Computed values

1. rock-salt CsCl (Fm-3m, #225): PET-OMAD-S (machine-learned potential) cell volume per atom 40.9 Å3/atom; vs measured: volume = 43.24 Å³/atom (diffraction)
2. cubic Laves phase YRh$_{2}$: DFT-PBEsol cell volume per atom 17.2 Å3/atom; vs measured: volume = 17.56 Å³/atom (diffraction)